Calculated properties

Task: estimate the HSE06 result for NiPdSi2 (space group P4mm).
Answer: formation energy per atom -0.50 eV atom⁻¹

Task: estimate the SevenNet-l3i5 (machine-learned potential) result for InCu₅Sn₂ (space group Pmm2).
Answer: lowest q = 0 optical phonon frequency ν_opt (minus sign if imaginary) 27.59 1/cm

Q: What does PBEsol give for LiBC (space group P63/mmc)?
A: The lowest q = 0 optical phonon frequency ν_opt (minus sign if imaginary) is 178.6 1/cm, the mean electronic dielectric constant ε∞ is 12.09 and the n_avg (long-wavelength limit, mean over directions) is 3.477.

Q: What does PET-OMat-S (machine-learned potential) give for ScTiNi (space group P-62m)?
A: The arithmetic mean of the Voigt and Reuss shear moduli is 29.04 GPa, the Young's modulus (Voigt–Reuss–Hill average) is 79.66 GPa, the stiffness matrix element C11 is 135.7 GPa, the stiffness matrix element C12 is 111.2 GPa, the stiffness matrix element C13 is 72.03 GPa and the stiffness matrix element C33 is 149.4 GPa.

Q: What does HSE12s give for LuC₂ (space group C2/c)?
A: The N(E) within ~0.2 eV of EF is 0.216 states/eV per atom.

Q: What does N12 give for Pb₅CdSn₂Te₈ (space group Cm)?
A: The V/N is 33.1 Å3/atom.

Q: What does PET-MAD-S 1.6 (machine-learned potential) give for Mg₃Y₃RhAgZn (space group P6̄) (remark: without LO-TO splitting)?
A: The highest optical phonon frequency at Γ is 250 1/cm.

Q: What does PBEsol give for Cd₃ZnS₂Te₂ (space group Pmm2)?
A: The calculated minimum direct energy gap is 0.482 eV.

Task: estimate the PET-OMat-S (machine-learned potential) result for FeIr4Si2 (space group R-3m).
Answer: formation energy per atom -0.39 eV atom⁻¹

Q: What does HSE06+D3 give for TaNbI₆Br₂ (space group C2) (uniaxial [010] strain of +1.5%, laterally clamped)?
A: The calculated energy band gap is 1.11 eV.

Experiment gives KLiCrO4 (Pna21) a volume of 15.01 Å³/atom (diffraction).
Q: What does HSE06 give for KLiCrO₄ (space group I4̄)?
A: The V/N is 17.7 Å3/atom.

Task: estimate the optB88-vdW result for ZrSn₂S₄Se₂ (space group C2/m) ((001)-plane biaxial strain: -1.5%).
Answer: strain energy per atom 4.455 meV atom⁻¹ and average in-plane stress (tensile positive) -1.959 GPa

Task: estimate the PBEsol result for TaNb₂Co₈Al (space group R3m) (ferromagnetic (112̄0) planes stacked antiferromagnetically).
Answer: crystallographic density Dx 10.00 g/cm^3 and avg. NN distance rNN 2.440 Å

Task: estimate the PBEsol result for tetragonal rutile VO₂ (-2.4% uniaxial strain parallel to [110]).
Answer: net spin moment 0.33 μB/atom

Q: What does HSE06+D3 give for 1T-HfSe₂?
A: The electron effective mass m* is 0.46 m0.

Task: estimate the TASK result for InAlTe2 (space group I4/mcm).
Answer: electron effective mass m* 0.36 m0

Experimentally, Sr3GeO (Pnma) has a volume of 25.73 Å³/atom (diffraction).
Q: What does r2SCAN give for Sr₃GeO (space group Pnma)?
A: The V/N is 25.9 Å3/atom.

Task: estimate the MVS result for GaBN2 (space group P3m1) (-2% biaxial strain in the (0001) plane).
Answer: harmonic mean of the directional hole effective masses 0.729 m0

Q: What does HSEsol give for AlB2N3 (space group Cmc21)?
A: The calculated minimum direct energy gap is 6.159 eV.

Task: estimate the r2SCAN result for Ba₄SbAsBr₂ (space group I4̄m2) (fixed Sr₄SbAsBr₂ cell).
Answer: arithmetic mean of the Voigt and Reuss shear moduli 18.92 GPa, Young's modulus (Voigt–Reuss–Hill average) 50.33 GPa, stiffness matrix element C11 144.1 GPa, stiffness matrix element C12 17.35 GPa and stiffness matrix element C13 15.90 GPa

Task: estimate the PBEsol result for MgTaRuAu (space group F4̄3m).
Answer: N(E) within ~0.2 eV of EF 0.797 states/eV per atom and average electron speed at the Fermi level 3.589 10⁵ m/s

Q: What does PBEsol give for ScWN₃ (space group Pmc2₁)?
A: The harmonic mean of the directional hole effective masses is 0.814 m0, the arithmetic mean of the Voigt and Reuss shear moduli is 69.42 GPa, the Young's modulus (Voigt–Reuss–Hill average) is 185.4 GPa, the median photon energy hν for optical transitions is 4.515 eV and the Poisson's ratio from the Hill-averaged bulk and shear moduli is 0.335.

Task: estimate the PBEsol result for In₂Al₃As₄Sb (space group Imm2) (remark: doubtful).
Answer: harmonic mean of the directional hole effective masses 0.120 m0

Task: estimate the HSE06 result for Pb2SnS3 (space group Pmmn) (-0.5% biaxial strain in the (001) plane).
Answer: calculated energy band gap 1.16 eV

In the lab, Mg2Si (Fm-3m) shows a volume of 21.34 Å³/atom (diffraction).
Task: estimate the PBEsol result for Mg2Si (space group Fm-3m).
Answer: V/N 21.1 Å3/atom

Q: What does r2SCAN give for SrAu₂GeS₂Se₂ (space group P1)?
A: The formation energy per atom is -0.79 eV atom⁻¹.

Task: estimate the PBEsol result for SrBaHfVO₆ (space group F4̄3m) (FM spin arrangement).
Answer: a-axis lattice constant 7.983 Å, crystallographic density Dx 7.187 g/cm^3 and avg. NN distance rNN 2.122 Å

Q: What does r2SCAN give for Sr₂UMgO₆ (space group Fm3̄m)?
A: The formation energy per atom is -3.26 eV atom⁻¹.

Task: estimate the optB86b-vdW result for Hf₂ReS₃Se₃ (space group Cm).
Answer: N(E) within ~0.2 eV of EF 0.230 states/eV per atom

Task: estimate the PBEsol result for TiWCoCu (space group Pm).
Answer: N(E) within ~0.2 eV of EF 0.771 states/eV per atom, spin polarisation in the vicinity of the Fermi level -0.86 % and largest on-site spin moment 0.132 μ_B

Q: What does DSH give for K₆OSe₂ (space group P3̄m1) (sheared by +1.5% between the [11̄00] and [0001] axes)?
A: The calculated energy band gap is 3.85 eV.

Task: estimate the evGW0@r²SCAN result for Tl₄CdHgSi₂Se₈ (space group P4̄2m).
Answer: calculated energy band gap 1.74 eV